r2SCAN predicts that the (31-2) monoclinic Mg2In5 surface [C2/c] has a WF of 3.81 eV.
r2SCAN predicts that the (11-20) hexagonal ScZrSn surface [P6_3/mmc] has a WF of 3.80 eV.
r²SCAN+rVV10 gives monoclinic MgIn2GeN4 [Pc] a formation enthalpy of -0.46 eV/atom.
r2SCAN predicts that the (010) wolframite-type NaScW2O8 surface has a surface energy of 0.36 J/m^2.
r2SCAN predicts that a neutral nitrogen vacancy in orthorhombic ZrTi2N4 [Cmcm] has a change in net spin moment caused by a single vacancy of 0.00 Bohr magnetons.
r2SCAN gives monoclinic La5Ru2 [C2/c] an incompressibility of 40 GPa.
learned potential, on a structure that it relaxed and DFT didn't predicts that the (001) orthorhombic Mn2RhSn3 surface [Cmmm] (slab: large) has a machine-learning force field (MLFF) adsorption energy ΔE_ads of O at a geometry relaxed only with the MLFF of -0.03 eV.
RPBE predicts that the (12-31) hexagonal Sc2Ni12P7 surface [P-6] (remark: on the NiP2 side of (12−31), next to Ni) has a ΔE‡(H2* dissociation, RPBE) of 0.18 eV and a DFT-RPBE transition state energy for dissociative chemisorption of H2 of 0.10 eV.
r²SCAN+D4 gives orthorhombic Ge4Se9 [Pca2_1] an average volume per atom of 29.7 A^3/atom. In experiments on Ge4Se9 (Pca21), the volume is 28.94 Å³/atom (291 K, diffraction).
r2SCAN gives monoclinic Ba7Fe7F34 [C2/m] a mass per unit volume of 4.57 g/cc, an energy relative to competing phases of -1 meV per atom and an atomization energy per atom of 4.94 eV/atom.
r²SCAN+rVV10 predicts that AgCuZnSnTe4 [I-4] has an incompressibility of 51 GPa.
r²SCAN+rVV10 gives hexagonal Ti4PbC3 [P6_3/mmc] an incompressibility of 180 GPa.
r²SCAN+rVV10 gives ScSb3Se6 [P21/m] a formation enthalpy of -0.65 eV/atom.
RPA, on RPBE's structures predicts that the (001) orthorhombic TbHf4N6 surface [Cmcm] has an E_ads^RPA(CO) of -1.26 eV.
AMSET (on r²SCAN's bands) predicts that rhombohedral InSiTe3 [R-3] (light: sun, lifetime: 1, gap: HSE06, bands: semilocal) has an electron mobility in the cell of 82.8 cm2/V·s and a hole drift mobility in the PV cell of 103.5 cm2/V·s.
RPA, on RPBE's structures predicts that the (010) orthorhombic V4CrRu surface [Cmmm] has an E_ads^RPA(CO) of -3.62 eV.
RPBE gives the (101) orthorhombic BaSrSb3 surface [Pnna] a ΔE_ads of undissociated NH3 at the RPBE level of -0.59 eV.
r2SCAN predicts that rhombohedral Rh4Ga3Si [R3] has a formation enthalpy of -0.70 eV/atom.
r²SCAN+rVV10 gives a neutral aluminum vacancy in orthorhombic Tm2AlTe [Cmcm] (Al-rich) a formation energy of 2.58 eV.
r2SCAN gives orthorhombic Cs2LiNbO4 [Cmc2_1] an incompressibility of 32 GPa.
r2SCAN predicts that the (001) surface of NbPdGe [Pnma] has a WF of 4.29 eV.
HSE06 gives orthorhombic Bi3NbO7 [C222_1] a calculated band-gap energy of 3.05 eV.
r2SCAN predicts that Hf15SbN8 [Imm2] has a mass per unit volume of 12.93 g/cc, an energy relative to competing phases of 218 meV per atom, an atomization energy per atom of 6.87 eV/atom and an electronic DOS g(E_F) of 0.47 per eV per atom.
r²SCAN+rVV10 gives NdAsO4 [I41/amd] a mass per unit volume of 5.52 g/cc and an energy relative to competing phases of 20 meV per atom.
r²SCAN+rVV10 predicts that Zr10Sn5Bi3 [P-62m] has a formation enthalpy of -0.64 eV/atom.
r2SCAN predicts that the (210) surface of CaPd4Sb2 [P42/mnm] has a WF of 3.87 eV.
G0W0 with spin-orbit coupling predicts that K2TeS3 [P-3] has a calculated band-gap energy of 4.40 eV.
r2SCAN predicts that tetragonal YPd2Ga2 [P4/nmm] (no spin) has a mass per unit volume of 7.99 g/cc, an atomization energy per atom of 4.44 eV/atom and an electronic DOS g(E_F) of 0.616 per eV per atom.
r²SCAN+rVV10 predicts that cubic niobium monoxide (NbO) [Pm-3m] has a net spin moment of 0.00 μ_B/atom.
r2SCAN predicts that the (100) surface of Ba2Ru3O8 [C2/m] has an adsorption energy for H2O bound to a cationic metal or metalloid centre of -1.02 eV, an adsorption energy for CO bound to a cationic metal or metalloid centre of -0.33 eV and an adsorption energy difference (CO minus H2O) at a metal or metalloid cation site of 0.69 eV.
evGW0 from r²SCAN gives orthorhombic Mg2GeSiN4 [Pmn2_1] a minimum direct band gap (evGW0) of 4.80 eV.
r²SCAN+rVV10 gives monoclinic RbCuPtSe5 [P2_1/m] a formation enthalpy of -0.48 eV/atom.